With PET-OMat-S (machine-learned potential), we obtain for sinoite (disilicon dinitride oxide) (-2% (010) biaxial strain) a volume of 11.8 Å³/atom. Measurements on unstrained Si2N2O (Cmc21) find a volume of 11.82 Å³/atom (diffraction). With Tersoff (force field), we obtain for 14H-carborundum (-0.8% (0001) biaxial strain) an elastic strain energy of 2.502 meV atom⁻¹ and a mean biaxial stress (tension positive) of -5.041 GPa. With DFT (LDA), we obtain for diindium trioxide [R-3c] (same cell size and shape as Ti2O3) a theoretical bandgap of 2.50 eV. Experimentally, unstrained In2O3 (bixbyite) has a band gap of 2.9 eV (direct, dipole-forbidden). Calculations on PtSi [Pm-3m] with DFT-PBEsol yield a compression modulus of 208 GPa. With SevenNet-0 (machine-learned potential), we obtain for CaMnIrP2 [I-4m2] a volume of 15.4 Å³/atom. With r²SCAN+rVV10, we obtain for Ba2CdGeO5 [Pmm2] a mean density of states in a window of roughly ±0.2 eV centred on EF of 0.148 states/eV per atom. Calculations on GeBi2Te4 [R-3m] (at 8 GPa) with r²SCAN+rVV10 yield a volume of 28.1 Å³/atom. In experiments on GeBi2Te4 (R-3m) at ambient pressure, the volume is 29.61 Å³/atom (diffraction). With RPBE, we obtain for RbW2O6 [Fd-3m] (remark: doubtful: the average over energy may be far from the value at the Fermi level itself, and can even change the other way) a mean density of states in a window of roughly ±0.4 eV centred on EF of 0.504 states/eV per atom. With PET-OMat-S (machine-learned potential), we obtain for bismuth vanadium tetraoxide [Cmmm] (remark: without LO-TO splitting) a top zone-centre optical mode of 649 1/cm. Experiment gives BiVO4 (C2/c) a highest zone-centre phonon of 831 cm⁻¹ (295 K, Raman scattering). With PET-MAD-S 1.6 (machine-learned potential), we obtain for a sheet of WMoS4 an E_f of -0.80 eV atom⁻¹. Calculations on Cr2HfCN2 [I4/mmm] (+2.25% shear strain between [110] and [001]) with MACE-MPA-0 (machine-learned potential) (remark: not the ground state) yield an elastic strain energy of 0.131 meV atom⁻¹ and a shear stress τ of 0.592 GPa. With MACE-MPA-0 (machine-learned potential), we obtain for AuCu3OS [R3m] (remark: doubtful: it relaxed to a cell whose proportions differ from the given one's by over 8%) a volume of 17.3 Å³/atom. With DFT-PBEsol, we obtain for Ca3AsBr3 [Pm-3m] (on the lattice of Ca3AsCl3) a minimum optical phonon frequency ω_min at the Γ point (imaginary modes negative) of 29.91 1/cm and an optical anisotropy Δn (ne − no) of 0.000. Calculations on CdNi3O4 [Pm-3m] (-0.5% axial strain in the [111] direction) with DFT-PBEsol yield a lattice parameter a of 4.295 Å, a calculated density of 7.389 g/cc, an avg. NN distance rNN of 2.147 Å, a minimum first-shell coordination distance d_min of Ni of 2.147 Å, a maximum distance from Ni to its first-shell neighbors of 2.147 Å and an average transverse strain of 0.214 %. Calculations on HfZr3O8 [P-4m2] ([110]–[001] shear strain: +1.8%) with HSE06@PBE yield a theoretical bandgap of 6.17 eV. With MACE-MPA-0+D3(BJ) (machine-learned potential), we obtain for Cs2Sn2Br3I3 [Pmmm] a volume of 43.3 Å³/atom. With PET-OMAD-S (machine-learned potential), we obtain for SiWO5 [I4mm] (at 8 GPa) a volume of 14.1 Å³/atom. With vdW-DF-cx, we obtain for HfTiN2 [P4/mmm] a volume of 10.6 Å³/atom. Calculations on SnHgZnTe3 [Cm] with DFT-r2SCAN yield a theoretical bandgap of 0.85 eV. With DFT-PBEsol, we obtain for CuAu-I ordered InGaAs2 [P-4m2] (+2% uniaxial strain along [110]) an elastic strain energy of 1.785 meV atom⁻¹ and a longitudinal stress in uniaxial tension (+) or compression (−) of 1.189 GPa. Calculations on Ba2WReO6 [Fm-3m] with SCAN (remark: doubtful: it includes the strain energy of another functional's geometry) yield an E_f of -2.42 eV atom⁻¹. Calculations on lithium manganese(III,IV) oxide [Imma] with DFT-PBEsol (remark: not the ground state) yield a lattice parameter a of 5.640 Å, a unit-cell parameter b of 5.659 Å, a lattice constant c of 8.359 Å, a calculated density of 4.501 g/cc and an avg. NN distance rNN of 1.876 Å. Experiment gives LiMn2O4 (spinel, Fd-3m) a density of 4.2 g/cm³. With DFT (LDA), we obtain for LuScAlN3 [Imm2] an E_f of -1.88 eV atom⁻¹. Calculations on Ag4CuNiSn2 [Pm] with DFT-r2SCAN (remark: doubtful: it includes the strain energy of another functional's geometry) yield an E_f of 0.09 eV atom⁻¹. With PET-MAD-S 1.6 (machine-learned potential), we obtain for Pb4Te3Se [Pm-3m] (+2% axial strain in the [110] direction) an elastic strain energy of 1.459 meV atom⁻¹ and a longitudinal stress in uniaxial tension (+) or compression (−) of 0.681 GPa. Calculations on CsCl-type LiAu [Pm-3m] with RPBE yield a mean density of states in a window of roughly ±0.2 eV centred on EF of 0.231 states/eV per atom. Calculations on Ru7Co [Pmmm] (+0.8% (001) biaxial strain) with SevenNet-l3i5 (machine-learned potential) yield an elastic strain energy of 2.370 meV atom⁻¹ and a mean biaxial stress (tension positive) of 3.483 GPa. With DFT-r2SCAN, we obtain for HfZrMoN3 [P3m1] a calculated density of 10.04 g/cc, an avg. NN distance rNN of 2.208 Å, a lattice parameter a of 3.197 Å, a lattice constant c of 7.614 Å and an average distance from the Mo site to its 6 nearest neighbors of 2.226 Å. With PET-MAD-S 1.6 (machine-learned potential), we obtain for CaCuP [P6_3/mmc] (-1.5% (0001) biaxial strain) an elastic strain energy of 5.335 meV atom⁻¹ and a mean biaxial stress (tension positive) of -3.163 GPa. With PET-OMat-S (machine-learned potential), we obtain for InGaBi2 [P-4m2] a volume of 37.1 Å³/atom. With DFT-r2SCAN, we obtain for Rb2Li3VO4 [Ibam] a net spin moment of 0.20 μB/atom. Calculations on Li2TaNbO6 [R3] (at 5 GPa) with PET-OMat-S (machine-learned potential) yield a volume of 10.9 Å³/atom.